Computed values

| Crystal | Space group | System | expt. | Theory | Remark | Cell volume per atom [Å^3/atom] |
|---|---|---|---|---|---|---|
| rhombohedral Hf₃NbN₄ | No. 166 | - | - | RPBE | - | 11.7 |
| wurtzite AlSb | - | +0.75% (0001) biaxial strain | unstrained AlSb (F-43m): volume 28.86 Å³/atom (diffraction) | PBEsol | - | 29.7 |
| orthorhombic HfSnSi₂O₈ | No. 71 | - | - | PET-MAD-S 1.6+D3(BJ) (machine-learned potential) | - | 9.9 |
| rhombohedral Au₄C₂Ge | No. 160 | at 3 GPa | - | PBE | - | 15.9 |
| wurtzite AlAs | No. 186 | +3% (0001) biaxial strain | unstrained AlAs (F-43m): volume 22.67 Å³/atom (diffraction) | PBE | - | 24.7 |
| Pt2NiCu9 | P4/mmm | -2% biaxial strain in the (110) plane | - | PW91 | - | 12.2 |
| monoclinic Ti₂PtNiSi₄ | No. 6 | - | - | PBE | - | 14.9 |
| CoPd2Au2Cu | Pm | +1% biaxial strain in the (001) plane | - | PBE | - | 15.3 |
| orthorhombic Cd₂ZnO₃ | No. 44 | - | - | PBE | - | 15.2 |
| trigonal ZrSi₃Ge₄ | No. 156 | - | - | PET-OMAD-S (machine-learned potential) | - | 22.9 |
| Hf2CoCuSn2 | P3m1 | - | - | LAK | - | 18.9 |
| B11 TiAg | P4/nmm | - | TiAg (P4/mmm): volume 17.17 Å³/atom (diffraction) | EAM (force field) | - | 17.7 |
| fluorite CdF₂ | - | - | volume 13.03 Å³/atom (diffraction) | r2SCAN | - | 13.0 |
| t-Te | - | at 6 GPa | Te (P3121) at ambient pressure: volume 34.00 Å³/atom (diffraction) | LDA | - | 27.9 |
| monoclinic ScTaO₄ | No. 15 | - | - | SevenNet-l3i5+D3(BJ) (machine-learned potential) | - | 11.1 |
| orthorhombic ordered AlP₀.₅As₀.₂₅Sb₀.₂₅ | No. 25 | at 1.5 GPa | - | GFN1-xTB (tight binding) | - | 21.7 |
| rhombohedral ordered Cd₀.₂Mg₀.₈S₀.₈Te₀.₂ | No. 160 | - | - | PBE | - | 25.5 |
| tetragonal HgIn₂Se₄ | No. 82 | -1.5% (001) biaxial strain | unstrained HgIn2Se4 (I-4): volume 28.00 Å³/atom (diffraction) | PBE | - | 30.1 |
| orthorhombic ordered ZnS₀.₅Se₀.₅ | No. 31 | - | - | revPBE | - | 23.1 |
| rhombohedral SiC₃ | No. 160 | +0.75% (0001) biaxial strain | - | PBEsol | - | 8.2 |
| h-WO₃ | No. 191 | +2% axial strain in the [11̄00] direction | unstrained WO3 (P6/mmm): volume 14.99 Å³/atom (diffraction) | PBEsol | - | 15.3 |
| tetragonal Fe | No. 139 | - | Fe (Im-3m): volume 11.64 Å³/atom (10 K, diffraction) | EAM (force field) | doubtful | 11.9 |
| Ba2NbSnO6 | P4/mmm | -1.5% biaxial strain in the (001) plane | - | PET-MAD-S 1.6 (machine-learned potential) | - | 13.7 |
| hexagonal Sm₈FeCd₃ | No. 186 | - | - | PBE | - | 28.6 |
| FeMn2CSi | P4/mmm | - | - | PBE | - | 10.4 |
| rhombohedral ordered Hf₀.₅Ti₀.₅O₂ | No. 166 | - | - | SevenNet-l3i5 (machine-learned potential) | - | 10.2 |
| vacancy-ordered double perovskite Rb₂PtCl₆ | - | - | volume 26.82 Å³/atom (diffraction) | PBEsol | - | 26.8 |
| orthorhombic TaW₃Si₈ | No. 47 | +1% (001) biaxial strain | - | PBEsol | - | 13.9 |
| rhombohedral TiCrC₂ | No. 166 | -0.8% (0001) biaxial strain | - | PET-MAD-S 1.6 (machine-learned potential) | - | 9.1 |
| tetragonal ordered PbTi₀.₅Hf₀.₅O₃ | No. 123 | - | - | SevenNet-0 (machine-learned potential) | - | 13.4 |
| orthorhombic Ag₃Cu₃Sn₂ | No. 25 | - | - | r2SCAN | - | 16.6 |
| Ti3Co2Ni2Si5 | Pmm2 | +1% biaxial strain in the (001) plane | - | PBE | - | 14.3 |